Calculated properties

Compound; Space group; System; Theory; Remark; Result; measured
Fe2PtNi3; P4/mmm, tetragonal; biaxially strained by -2.4% in the (001) plane; PBEsol; -; "electronic DOS in a window of about ±0.2 eV centered on the Fermi energy 0.983 states/eV per atom; spin polarisation in the vicinity of the Fermi level -42.87 %; maximum atom-resolved spin moment 2.610 μB; strain energy 13.91 meV atom⁻¹; mean in-plane stress (negative in compression) -8.749 GPa"; -
arsenic(III) sulfide; P21/m, monoclinic; -; LDA; -; harmonic mean of the directional hole effective masses 0.390 m_e; -
Ti4SnSiC2; P-6m2; -1% uniaxial strain along [11-20]; PBEsol; -; atomic volume 13.5 Å³/atom; -
C8H7SbTe2; P21, monoclinic; biaxially strained by -1.5% in the (001) plane; HSE06+D3(BJ); -; computed bandgap 1.01 eV; -
Tl5AuO2Se; P4/mmm, tetragonal; -; PBEsol; -; atomic volume 27.7 Å³/atom; -
Pb7Se3Te4; R-3m, rhombohedral; R-3m ordering, 29% unlike pairs; MACE-MPA-0 (machine-learned potential); -; heat of formation -0.49 eV/atom; -
Pt5Ni; Cmmm, orthorhombic; -; PET-OMat-S (machine-learned potential); -; atomic volume 14.9 Å³/atom; -
Cr3AlB4; Pmmm, orthorhombic; -; PBEsol+DMFT; -; computed bandgap 0.00 eV; -
NiAl2; Fm-3m, cubic; fixed PdAl2 cell; r2SCAN; doubtful: differences from other cells or methods may come from unequal k-meshes, smearings or other settings; "shear modulus (VRH average) 44.35 GPa; Hill-averaged Young's modulus 108.1 GPa; elastic tensor component C11 120.8 GPa; elastic tensor component C12 35.81 GPa; elastic tensor component C44 45.63 GPa"; -
alpha-lithium iodate; -; uniaxial [0001] strain of +2%, laterally clamped; LDA; -; "harmonic mean of the directional hole effective masses 6.282 m_e; strain energy 1.033 meV atom⁻¹; uniaxial stress σ (positive in tension) 1.377 GPa"; -
tungsten tetraboride; Immm, orthorhombic; -; r2SCAN; -; maximum first-shell B–neighbour separation r_max 1.940 Å; -
tin(IV) sulfide; R-3m, rhombohedral; biaxially strained by +1.5% in the (10-10) plane; HSE06+D3(BJ); -; computed lowest direct bandgap 2.522 eV; unstrained SnS2 (P-3m1): smallest direct gap = 2.88 eV (optical measurement)